rev-vdW-DF2 predicts that δ-gallium monoselenide has a unit-cell edge length a of 3.791 Å and a unit-cell edge length c of 32.08 Å. As measured, it has a = 3.755, c = 31.99 Å (4-layer polytype, crystal structure determination).

PBE+D3(BJ) gives Mo substituting for W in TaWSe4 (P-6m2) (1 in 4) a unit-cell edge length a of 3.354 Å, a unit-cell edge length c of 12.68 Å, a ⟨d⟩ from the doped site to its 6 NNs of 2.547 Å and a ΔV/V (per-atom volumes) of -0.041 %.

DFT (r2SCAN) gives HfSe (P-6m2) a unit-cell edge length a of 3.512 Å, a unit-cell edge length c of 3.601 Å, a ρ of 11.12 g/cm^3, a mean nearest-neighbor separation of 2.712 Å and a shortest interatomic distance d_min of 2.712 Å.

DFT-PBEsol gives Al6Cu (C2/m) a unit-cell edge length a of 11.99 Å, a b-axis lattice constant of 2.779 Å, a unit-cell edge length c of 6.928 Å, a ρ of 3.463 g/cm^3, a mean nearest-neighbor separation of 2.710 Å and a β angle of the conventional unit cell of 110.6 °.